Simulation summary

| compound | symmetry | functional | remark | result | expt. |
|---|---|---|---|---|---|
| CaMgGeO4 olivine | - | Boltzmann equation in r2SCAN+rVV10 | - | off-diagonal fraction κOD/κL at 300 K (BTE, r2SCAN) 4.96 %; r2SCAN Boltzmann-transport lattice thermal conductivity anisotropy (highest/lowest direction) at 300 K 1.54; lowest directional κL at 300 K (r2SCAN, phonon BTE) 5.66 W/m-K; ⟨Γ/ω⟩ (phonon BTE, r2SCAN, 300 K) 1.51 %; isotropic average of the lattice thermal conductivity tensor at 300 K (Boltzmann transport, r2SCAN meta-GGA) 7.49 W/m-K | - |
| Sc3AlB4 | Pmmm | r²SCAN | - | shear modulus G 141 GPa; Young's modulus of elasticity 320 GPa | - |
| Sc5GeS5 | C2/m | PBEsol | - | square-wire resistivity ρ (w = 8 nm, T = 300 K) 42.4 μΩ cm | - |
| ZnBeGe2N4 | Pc | r2SCAN+rVV10 | - | cell volume per atom 10.2 Å3/atom | - |
| LaCoSb2 | P4/nmm | PBEsol | the magnetic order is undecided | maximum on-site magnetic moment 0.81 Bohr magnetons; Js 0.00 T; abs((N_↑ − N_↓)/(N_↑ + N_↓)) at EF 0.00 %; energy advantage of parallel spin alignment over the best alternative arrangement -1 meV per magnetic atom | - |
| I-Cu2WSe4 | - | derived from AMSET without the carriers' screening of phonons (r2SCAN's bands fitted to HSE06's, with spin-orbit coupling), and from the phonons' Boltzmann equation (r2SCAN+rVV10) | - | maximum n-type thermoelectric figure of merit at 600 K (κL scaled from 300 K) 0.342 | - |
| Bi4Mn3ScO12 | C2 | r²SCAN | - | compression modulus 99 GPa | - |
| Co7Pd | P-6m2 | r²SCAN | - | net magnetization 1.64 Bohr magnetons per atom | - |
| Rb3NaCr2O8 | P-3m1 | r²SCAN | - | compression modulus 32 GPa | - |
| K2Zn(NH2)4 | P-1 | r2SCAN+rVV10 | - | compression modulus 20 GPa | - |
| ThTe2I2 | C2/m | rev-vdW-DF2 | - | cell volume per atom 39.5 Å3/atom | volume 39.44 Å³/atom (diffraction) |
| MgZn3S4 | P-43m | r2SCAN with independent particles and HSE06's gap, where absorption reaches 1 per μm | - | absorption onset (α = 1 μm⁻¹) 3.59 eV | - |
| Ga4V2O9 | C2/c | r2SCAN+U | - | Debye average elastic wave velocity (vm) 4.44 km s⁻¹; fastest elastic wave speed in any crystal direction 8.30 km s⁻¹; min. single-crystal sound speed (all directions) 3.56 km s⁻¹; polycrystalline acoustic impedance 45.6 MRayl; minimum lattice thermal conductivity at 300 K (Cahill model) 1.43 W/m-K | - |
| HgZn2Se3 | Cc | phonons at Γ and the response to a field (r2SCAN) | - | εs (AMSET input) 13.3; effective energy of the polar optical phonons 19 meV | - |
| BaBi2O6 | P-31m | r2SCAN+rVV10 | - | r2SCAN-BTE κl ∥ a at 300 K 4.89 W/m-K; lattice thermal conductivity along the b axis at 300 K (BTE, r2SCAN) 4.89 W/m-K; phonon thermal conductivity along the c axis at 300 K from r2SCAN Boltzmann transport calculations 2.80 W/m-K; phonon MFP at 50% of cumulative κL at 300 K from the Boltzmann transport equation with r2SCAN 20.4 nm; κL (avg., isotopically pure, 300 K, r2SCAN-BTE) 4.20 W/m-K; relative weight of four-phonon processes in the scattering of heat-conducting phonons at 300 K (r2SCAN Boltzmann transport) 6.2 % | - |
| La4N3F | Pm-3m | PBEsol | - | room-temperature resistivity 36.7 μΩ cm | - |